At the BEEF-vdW level, ZrSe3 in Cmcm (at 1 GPa) shows a volume per atom of 25.1 Å³/atom. Measurements on ZrSe3 (P21/m) at ambient pressure find a volume of 23.89 Å³/atom (diffraction). According to DFT (PBEsol), Li2In2Te3S in C2 has a D_calc of 4.624 g cm⁻³, a mean nearest-neighbour distance of 2.557 Å, a unit-cell parameter a of 13.50 Å, a lattice parameter b of 6.325 Å, a lattice parameter c of 6.144 Å and an angle β between the conventional lattice vectors a and c of 115.7 deg. According to AM05, Zn3CdBi in P21/m, #11 has a N(E) within ~0.2 eV of EF of 0.343 states/eV per atom. According to r2SCAN meta-GGA, InB3As4 in Cm, #8 has a D_calc of 4.105 g cm⁻³, a mean nearest-neighbour distance of 2.045 Å, a unit-cell parameter a of 9.006 Å, a lattice parameter b of 3.365 Å, a lattice parameter c of 12.63 Å and an angle β between the conventional lattice vectors a and c of 109.2 deg.